DFT results

rock-salt RbI by BLYP -> elastic stiffness constant C33 17.6 GPa, elastic stiffness constant C44 3.3 GPa, elastic stiffness constant C66 3.3 GPa [measured: C44 2.8 GPa (rock-salt)]
monoclinic CdNa2Ge2S6 (space group Cc, No. 9) by AM05 -> cell parameter a 7.443 Å, lattice parameter b 12.720 Å, unit-cell edge length c 11.661 Å, angle between the a and c axes 99.39 °
MgCu2-type Al2Ce by GGA-PBE -> shear modulus (isotropic average) 49.6 GPa, isotropic Young's modulus 121 GPa, effective isotropic Poisson ratio 0.221, elastic stiffness constant C11 155 GPa, elastic stiffness constant C12 30.9 GPa, elastic stiffness constant C13 30.9 GPa [measured: Poisson's ratio 0.168]
zinc-blende ZnS (space group F-43m) by revPBE+D3 -> cell parameter a 5.352 Å [measured: a = 5.41 Å (cubic (c-ZnS))]
Ce2O3 (space group P-3m1) by revPBE -> m_spin(Ce) 0.83 μB
orthorhombic SbSeI (space group Pnma, No. 62) by r²SCAN (remark: the highest polar mode's) -> long-wavelength transverse optical (TO) phonon frequency 222 cm^-1
tetragonal Ru2CeSi2 (space group I4/mmm, No. 139) by revPBE+D3 -> cell volume per atom 16.3 Å³ per atom [measured: volume 17.15 Å³/atom (diffraction)]
monoclinic BaKB5O9 (space group P21/c, No. 14) by vdW-DF2 -> formation energy -2.77 eV atom⁻¹
rock-salt PbTe by vdW-DF-cx -> long-wavelength transverse optical (TO) phonon frequency 46.5 cm^-1 [measured: zone-centre TO phonon 32 cm⁻¹]
orthorhombic Sn3HgCs2S8 (space group P212121, No. 19) by HSE -> cell parameter a 7.840 Å, lattice parameter b 13.426 Å, unit-cell edge length c 18.119 Å [measured: a = 7.667, b = 12.341, c = 17.901 Å (293 K, diffraction, on the paper's own axes)]
BGO (Bi4Ge3O12) by LDA -> high-frequency relative permittivity 4.70 [measured: electronic permittivity 4.33 (at room temperature, by infrared reflectivity, on a single crystal)]
half-Heusler SnIrMn by PET-OMATPES (a learned potential that was trained on r²SCAN), at its own relaxed structure and not DFT's -> cell volume per atom 19.5 Å³ per atom [measured: volume 19.69 Å³/atom (diffraction)]